{"formula": "Ti5Pd", "sg": "P4/mmm", "case": "+0.8% uniaxial strain along [001]", "xc": "DFT (r2SCAN)", "average volume per atom [Å3/atom]": 17}
{"formula": "CaUO4", "sg": "R-3m", "xc": "DFT (r2SCAN)", "average volume per atom [Å3/atom]": 13}
{"formula": "GaAu2Mg", "sg": "P63/mmc", "case": "+1% biaxial strain in the (11-20) plane", "observed": "unstrained GaAu2Mg (P63/mmc): volume 17.91 Å³/atom (297 K, diffraction)", "xc": "PET-OMat-S (machine-learned potential)", "average volume per atom [Å3/atom]": 19}
{"formula": "CH4N2S", "sg": "Pmc21", "xc": "r²SCAN+D3(BJ)", "average volume per atom [Å3/atom]": 11}
{"formula": "Rh2O3(III)-type indium oxide", "observed": "In2O3 (R-3c): volume 12.61 Å³/atom (diffraction)", "xc": "DFT-PBEsol", "average volume per atom [Å3/atom]": 13}
{"formula": "BiZnPd5", "sg": "P4/mmm", "case": "+3% biaxial strain in the (001) plane", "xc": "DFT-PBEsol", "average volume per atom [Å3/atom]": 17}
{"formula": "PtRu9", "sg": "P-6m2", "case": "at 2.5 GPa", "xc": "PET-MAD-S 1.6 (machine-learned potential)", "average volume per atom [Å3/atom]": 14}
{"formula": "SnGe", "sg": "Pmma", "xc": "mBEEF", "average volume per atom [Å3/atom]": 29}
{"formula": "NiCoFe2Mn", "sg": "Fmm2", "case": "+1% uniaxial strain along [010]", "xc": "DFT-PBEsol", "average volume per atom [Å3/atom]": 11}
{"formula": "AgCa2SbS4", "sg": "P2/m", "xc": "MACE-MPA-0 (machine-learned potential)", "average volume per atom [Å3/atom]": 23}
{"formula": "Al4Ni3Ag", "sg": "P-4m2", "xc": "DFT-PBEsol", "average volume per atom [Å3/atom]": 13}
{"formula": "InCoFe", "sg": "P3m1", "xc": "PET-OMat-S (machine-learned potential)", "average volume per atom [Å3/atom]": 14}
{"formula": "BiTl2O5", "sg": "C2/c", "case": "-2.25% uniaxial strain along [100]", "xc": "MACE-MPA-0 (machine-learned potential)", "average volume per atom [Å3/atom]": 16}
{"formula": "alpha-PbO2-type magnesium hydride", "case": "-0.8% uniaxial strain along [010]", "observed": "unstrained MgH2 (P42/mnm): volume 10.27 Å³/atom (diffraction)", "xc": "TM", "average volume per atom [Å3/atom]": 10}
{"formula": "MnNa2SiSe4", "sg": "P-4", "case": "-0.5% biaxial strain in the (100) plane", "xc": "MACE-MPA-0+D3(BJ) (machine-learned potential)", "remark": "doubtful: the cells may differ in a second way, such as a distortion that only some of them made, so their differences needn't come from the stated change", "average volume per atom [Å3/atom]": 23}
{"formula": "CuYO3", "sg": "R-3c", "xc": "HSE12s", "average volume per atom [Å3/atom]": 10}
{"formula": "Sn2HfSe6", "sg": "R-3", "case": "-2% biaxial strain in the (0001) plane", "xc": "r²SCAN+D3(BJ)", "average volume per atom [Å3/atom]": 26}
{"formula": "Zn2Ru2LaC", "sg": "P4/mmm", "xc": "mBEEF", "average volume per atom [Å3/atom]": 16}
{"formula": "B2 PdMn", "sg": "Pm-3m", "case": "-1% biaxial strain in the (111) plane", "observed": "unstrained PdMn (Pm-3m): volume 15.63 Å³/atom (diffraction)", "xc": "SevenNet-l3i5 (machine-learned potential)", "remark": "not the ground state", "average volume per atom [Å3/atom]": 15}
{"formula": "LaFCl2", "sg": "R3m", "xc": "r²SCAN+D3(BJ)", "average volume per atom [Å3/atom]": 24}
{"formula": "Al4RuRh2", "sg": "R3m", "case": "+1% biaxial strain in the (0001) plane", "xc": "r²SCAN+rVV10", "average volume per atom [Å3/atom]": 15}
{"formula": "Cd3SbI3", "sg": "Pm", "xc": "DFT-PBEsol", "average volume per atom [Å3/atom]": 40}
{"formula": "SnTi3O8", "sg": "P2", "case": "+0.75% uniaxial strain along [100]", "xc": "GFN1-xTB (tight binding)", "average volume per atom [Å3/atom]": 9}
{"formula": "CFN", "sg": "I4mm", "case": "at 4 GPa", "xc": "PBEsol+D3(BJ)", "average volume per atom [Å3/atom]": 12}
{"formula": "Zn3Mg2S4Se", "sg": "I-4m2", "xc": "DFT (r2SCAN)", "average volume per atom [Å3/atom]": 21}
{"formula": "MnTaGe", "sg": "P-62m", "xc": "PET-OMat-S (machine-learned potential)", "average volume per atom [Å3/atom]": 15}
{"formula": "CuGaTeS", "sg": "Cc", "xc": "DFT-PBEsol", "average volume per atom [Å3/atom]": 22}
{"formula": "Li2BaGeSSe3", "sg": "P1", "xc": "SevenNet-l3i5+D3(BJ) (machine-learned potential)", "average volume per atom [Å3/atom]": 24}
{"formula": "CoSn2", "sg": "Fddd", "observed": "CoSn2 (I4/mcm): volume 18.42 Å³/atom (diffraction)", "xc": "PET-OMat-S (machine-learned potential)", "average volume per atom [Å3/atom]": 19}
{"formula": "ZnCuP2O7", "sg": "C2", "xc": "DFT (r2SCAN)", "average volume per atom [Å3/atom]": 11}
{"formula": "SnHgNa2S2Te2", "sg": "Fmm2", "xc": "hybrid DFT (HSE06)", "average volume per atom [Å3/atom]": 32}
{"formula": "ZnCdTe2", "sg": "R3m", "xc": "DFT-PBEsol", "average volume per atom [Å3/atom]": 31}